DFT results

Q: What does MACE-MPA-0 (machine-learned potential) give for VCr (Imma, #74)?
A: The V/N is 12.4 Å^3/atom.

Task: estimate the MACE-MPA-0 (machine-learned potential) result for RbNiInCl6 (P312).
Answer: V/N 31.0 Å^3/atom

Q: What does rVV10 give for BiSb2Te4 (R-3m, #166)?
A: The V/N is 34.6 Å^3/atom.

Task: estimate the DFT-LDA result for Mn2Co4ZnIn (P4/mmm, #123).
Answer: V/N 11.5 Å^3/atom

Task: estimate the PET-OMAD-S (machine-learned potential) result for CaRuGa2 (Pnma).
Answer: V/N 18.4 Å^3/atom

Q: What does GGA-PBEsol give for ZrCuGeAs (P4/nmm, #129)?
A: The V/N is 16.2 Å^3/atom.

Q: What does HSEsol give for NaLiCuAs (Ama2, #40)?
A: The V/N is 18.3 Å^3/atom.

Task: estimate the DFT-LDA result for ordered Cs0.5Na2.5Bi (P3m1, #156).
Answer: V/N 34.0 Å^3/atom

Task: estimate the PET-MAD-S 1.6 (machine-learned potential) result for NbPd6Zn (P4/mmm, #123).
Answer: V/N 14.9 Å^3/atom

Task: estimate the PET-OMat-S (machine-learned potential) result for Ba3SrMg4Ag4 (Amm2).
Answer: V/N 30.9 Å^3/atom

Q: What does SevenNet-l3i5 (machine-learned potential) give for Ti2W (I4/mmm, #139)?
A: The V/N is 16.1 Å^3/atom.

Task: estimate the GGA-PBEsol result for Au2Cu4MgZn (C222).
Answer: V/N 13.7 Å^3/atom

Task: estimate the r2SCAN+rVV10 result for SrIrCoB2 (I-4m2).
Answer: V/N 14.9 Å^3/atom

Q: What does GGA-PBEsol give for WPt2 (Immm)?
A: The V/N is 15.0 Å^3/atom.

Task: estimate the DFT-LDA result for CuBS2 (I-42d).
Answer: V/N 13.5 Å^3/atom

Q: What does r2SCAN+rVV10 give for SnGeS3 (P2_1/c, #14)?
A: The V/N is 24.4 Å^3/atom.
In experiments on SnGeS3 (P21/c), the volume is 24.47 Å³/atom (diffraction).

Task: estimate the GGA-PBEsol result for cesium tetrafluoroarsenite (C2, #5).
Answer: V/N 21.0 Å^3/atom
In the lab, CsAsF4 (P21) shows a volume of 21.10 Å³/atom (diffraction).

Q: What does rSCAN give for Ba3CaO4 (Pm-3m)?
A: The V/N is 19.7 Å^3/atom.

Task: estimate the GGA-PBEsol result for Pd4Ag (Immm, #71).
Answer: V/N 14.9 Å^3/atom

Task: estimate the r2SCAN meta-GGA result for CaLaSi2 (Cmcm, #63).
Answer: V/N 24.9 Å^3/atom

Task: estimate the r2SCAN meta-GGA result for TlO3Cl (R3m, #160).
Answer: V/N 17.1 Å^3/atom

Q: What does MACE-MPA-0 (machine-learned potential) give for SrMnIrP2 (I-4m2, #119)?
A: The V/N is 18.1 Å^3/atom.

Task: estimate the SevenNet-l3i5 (machine-learned potential) result for Pd4S (P-421c).
Answer: V/N 15.3 Å^3/atom

Q: What does r2SCAN meta-GGA give for ScTi3 (Pmmn, #59)?
A: The V/N is 18.8 Å^3/atom.